DFT results

| formula | space group | case | method | remark | result | lab value |
|---|---|---|---|---|---|---|
| Si4CGe3 | P-4m2 | - | PBEsol | - | density of electronic states g(E) within roughly 0.4 eV on either side of the Fermi level 0.119 states/eV per atom | - |
| Pb6SSe4Te | P1 | neutral Pb interstitial, 36-atom cell | HISS | - | calculated widest gap in the density of states around E$_F$ 0.490 eV; calculated energy gap between occupied and unoccupied states 0.490 eV | - |
| Ti$_4$TaNb$_3$C$_8$ | C2/m, monoclinic | neutral vacant Ti site (Va$_\text{Ti}$) (site 1 of 2), supercell size: 48 atoms | HSE06 | - | density of electronic states g(E) within roughly 0.4 eV on either side of the Fermi level 0.212 states/eV per atom | - |
| Zn3V2O8 | Cmce | - | HSE06 | - | lattice parameter a 6.102 angstrom; b-axis lattice constant 11.55 angstrom; c lattice constant 8.255 angstrom | a = 6.114, b = 11.53, c = 8.301 Å (powder X-ray diffraction, on the paper's own axes) |
| Rb$_3$K$_2$CuP$_2$ | R$\bar{3}$m, rhombohedral | - | r2SCAN | - | elastic constant C$_{44}$ 5.19 GPa; Hill-averaged Poisson ratio 0.297; longitudinal sound speed in the polycrystalline material 3.303 km/s; transverse sound velocity v$_t$ of the polycrystalline aggregate 1.775 km/s; Debye temperature Θ$_D$ from the average sound velocity 188.2 K | - |
| Cs3RbC4O4 | Amm2 | - | HSE06 | - | cell volume per atom 21 A^3/atom | - |
| Ba$_3$Mg$_4$La | P4/mmm, tetragonal | - | r2SCAN | - | calculated energy gap 0.0 eV | - |
| Nb$_3$PdS$_6$ (11$\bar{2}$0) | R$\bar{3}$, rhombohedral | thickness t = 11.6 Å | PET-OMAD-S (machine-learned potential) | - | E$_{surf}$ 0.5 J/m2 | - |
| BaAl2S4 | I422 | (100) surface, 3.8 Å film | PBEsol+D3(BJ) | - | IP 5.7 eV | - |
| Zr$_6$AuAg | I4/mmm, tetragonal | - | r2SCAN | - | ΔH$_f$ -0.2 eV/atom | - |
| θ-TaN | P-6m2 | (11-20) surface, 4.4 Å film | PBEsol | - | work function φ 4.2 eV | TaN (phase not stated): work function = 4.3 eV (film, approximate, gate metal) |
| RbFeMo$_2$O$_8$ | P$\bar{3}$, trigonal | - | AM05 | not the ground state | total magnetic moment per atom 0.4 μB per atom | - |